First-principles data

According to r²SCAN+rVV10, ordered CdGeAs₀.₅P₁.₅ [C2] (uniaxial [100] strain of +1%) has a calculated direct gap E_g,dir of 0.985 eV. According to HISS, niobium hemicarbide [P3̄m1] has an electronic density of states near the Fermi level (within about 0.4 eV) of 0.241 states/eV per atom. At the PET-OMat-S (machine-learned potential) level, CrNi [P4/mmm] shows a volume per atom of 11 A^3/atom. According to PBEsol, S₂Se₄TeZn₇ [Cm] ([001], [010] shear strain component = +1.8%) (remark: without LO-TO splitting) has a highest optical phonon frequency at Γ of 321 1/cm. According to HSE06, Au₃Bi₂CsNa₂ [R3̄m] has a calculated direct gap E_g,dir of 0.438 eV. According to r2SCAN, chalcopyrite zinc germanium diarsenide (+3.6% (110) biaxial strain) has a volume per atom of 24 A^3/atom. Experimentally, unstrained ZnGeAs2 (I-42d) has a volume of 22.40 Å³/atom (diffraction). At the vdW-DF2 level, AsPtSr [P6̄m2] shows an electronic density of states near the Fermi level (within about 0.2 eV) of 0.592 states/eV per atom, an average band velocity magnitude at E_F of 4.766 10⁵ m/s, a polarization-averaged intraband plasma energy of 4.171 eV, a basal-plane Drude plasma energy ħω_p of 4.840 eV, a Drude plasma frequency for light polarized along c of 2.314 eV and a (ρλ)_avg over directions of 16.44 10⁻¹⁶ Ω m². According to optB88-vdW, BC₂Mg₂ [I4/mmm] has a volume per atom of 12 A^3/atom. According to r2SCAN, ZnCd2STe2 [P3m1] has a volume per atom of 30 A^3/atom. At the PBEsol level, ordered Rb₀.₅K₀.₅Ba₀.₅Sr₀.₅Br₃ [R3] (remark: without LO-TO splitting) shows a highest optical phonon frequency at Γ of 142 1/cm. According to r²SCAN+D3(BJ), HfTiSe2Te2 [P2/m] (-2% uniaxial strain along [010]) has an electronic density of states near the Fermi level (within about 0.2 eV) of 0.217 states/eV per atom, a strain energy of 2.006 meV atom⁻¹ and a uniaxial tensile stress (negative in compression) of -1.475 GPa. At the LDA level, SrSiN2 [I-42d] (on the lattice of SrGeN2) shows a calculated energy band gap of 3.1 eV. Measurements on unstrained SrSiN2 (P21/c) find a band gap of 4.2 eV (powder, diffuse reflectance). At the MS-B86bl level, Cs2K2OI2 [I4/mmm] (remark: doubtful) shows a directional harmonic mean hole mass ⟨1/m_h*⟩⁻¹ of 4.930 m0. At the PET-OMat-S (machine-learned potential) level, BaO₆PtSe [P312] shows a C44 of 35.16 GPa, an isotropic Poisson ratio (VRH) of 0.315, a v_L (polycrystal) of 4.937 km s⁻¹, a polycrystalline transverse sound velocity of 2.567 km s⁻¹ and a Debye temperature from elastic constants of 346.9 K. According to r2SCAN, BS₃Y [C2/m] has a volume per atom of 18 A^3/atom. At the PET-MAD-S 1.6 (machine-learned potential) level, MoN₂Zn [P6₃mc] (+2% (101̄0) biaxial strain) shows a lowest ω_opt(Γ) (< 0 if imaginary) of 62.92 1/cm. According to PBEsol, BrCl₅Cs₂Pb [I4mm] has a lowest ω_opt(Γ) (< 0 if imaginary) of 34.53 1/cm. According to HSEsol, SrPtZnAl2 [I4mm] has a volume per atom of 20 A^3/atom. At the r2SCAN level, In₂IrLa [Cmcm] shows a volume per atom of 23 A^3/atom. At the HSE06 level, MgZn5CdTe7 [Cm] shows a density ρ of 5.275 g/cm3, an average nearest-neighbor distance of 2.681 Å, an a of 31.68 Å, a b-axis lattice constant of 4.411 Å, a c lattice constant of 6.234 Å and a β (conventional cell) of 101.3 deg. According to PBEsol+D3, AsAuSn [R3m] has a volume per atom of 28 A^3/atom. At the PBEsol level, AsFe₂PTe₂ [P1̄] shows a G_H of 107.0 GPa, a polycrystalline Young's modulus (Hill) of 254.3 GPa, a highest Γ-point phonon frequency of the simulation cell of 417.7 1/cm, an energy relative to the composition-weighted average of FePTe and FeAsTe in their P21/c forms of 6.666 meV atom⁻¹, an isotropic Poisson ratio (VRH) of 0.188 and a v_L (polycrystal) of 5.969 km s⁻¹. At the r2SCAN level, RuGe2 [C2/m] (at 20 GPa) shows a longest Ru–X distance (X = first-shell neighbor) of 2.961 Å and a volume change of -9.597 %. At the HSE06 level, ordered KInSi₀.₅Ge₁.₅O₆ [P1] shows an energy relative to the composition-weighted average of KInGe₂O₆ and KInSi₂O₆ in their C2/c forms of 2.538 meV atom⁻¹.